Simulation summary

Compound & Space group & System & lab value & Method & Remark & Calculated band gap [eV] \\
\hline
MgSiAsP & C2 & C2-ordered & - & evGW@r²SCAN & - & 1.86 \\
Ge3Sc2Se3Te3 & R3m & +1.2% biaxial strain in the (0001) plane & - & r²SCAN+rVV10 & - & 0.00 \\
Ga$_{2}$PbPt$_{2}$ & P6$_{3}$/mmc & at the lattice parameters of Pt$_{2}$PbSi$_{2}$ & - & HSE & - & 0.00 \\
ordered PtGeTe$_{0.5}$Se$_{0.5}$ & P2$_{1}$ & uniaxially strained by -1% along [010] & - & evGW0@r²SCAN & - & 0.91 \\
InRbTe & Cmcm & - & - & HSE & doubtful & 0.23 \\
C$_{22}$H$_{12}$S$_{2}$ & P2$_{1}$ & shear strain of +4.5% between the [010] and [100] directions & - & GW (G0W0@PBEsol) & doubtful: the cells may differ in a second way, such as a distortion that only some of them made, so their differences needn't come from the stated change & 2.74 \\
SnZr$_{3}$ & P6$_{3}$/mmc & - & SnZr3 (A15, Pm-3n): band gap = 0 eV (a metal, no gap) & HSE & - & 0.00 \\
Bi$_{2}$SrO$_{6}$ & P$\bar{3}$1m & under an applied pressure of 7.5 GPa & Bi2SrO6 (P-31m) at ambient pressure: optical gap = 2.0 eV (diffuse reflectance) & HSE06@PBE & - & 2.92 \\
C$_{8}$H$_{6}$N$_{2}$O$_{2}$S$_{4}$ & P$\bar{1}$ & under an applied pressure of 1 GPa & - & r²SCAN+rVV10 & - & 1.25 \\
CS$_{2}$ (carbon disulphide) & P4$_{2}$/mnm & - & - & HSE03 & - & 3.83 \\
AgGaS$_{2}$ (silver thiogallate) & R$\bar{3}$m & shear strain of +0.75% between the [11$\bar{2}$0] and [1$\bar{1}$00] directions & unstrained AgGaS2 (I-42d): band gap = 2.7 eV & HSE & - & 1.79 \\
Fe$_{2}$MoB$_{4}$ & Immm & (001) in-plane biaxial strain of +2% & - & r²SCAN & - & 0.00 \\
Ti2Ru2CoCuAl2 & P-4m2 & P-4m2 order with 67% unlike pairs & - & AM05 & - & 0.00 \\
Cd$_{2}$SnS$_{2}$Se & I4mm & (110) in-plane biaxial strain of -0.75% & - & LDA & - & 0.00 \\
AlCuPtRu & F$\bar{4}$3m & - & - & r²SCAN & - & 0.00 \\
fcc krypton & - & - & band gap = 11.59 eV & HSE12 & - & 9.13 \\
CdNa$_{4}$As$_{2}$ & R$\bar{3}$m & - & - & evGW@r²SCAN & - & 1.70 \\
Au$_{2}$Ag$_{5}$ & I4/mmm & (100) in-plane biaxial strain of -2% & - & HISS & - & 0.00 \\
GeS (germanium monosulfide) & Imma & under an applied pressure of 6 GPa & GeS (Pnma) at ambient pressure: band gap = 1.8 eV (300 K) & HSE06+D3(BJ) & - & 0.64 \\
Bi$_{3}$AgO$_{6}$ & P2/m & at the lattice parameters of CuBi$_{3}$O$_{6}$ & - & B3LYP & - & 2.02 \\
Cu4Lu4Se7S & Imm2 & - & - & LDA+U & - & 1.69 \\
In$_{3}$N$_{2}$Sb & P31m & uniaxially strained by +2% along [0001] & - & r²SCAN & - & 0.00 \\
Pt3PdSe8 & P2/m & - & - & SOGGA11 & - & 0.19 \\
Ag$_{2}$ScAsS$_{4}$ & P2/m & - & - & LDA & doubtful: the gap is so narrow that the bands may be crossed or inverted & 0.09 \\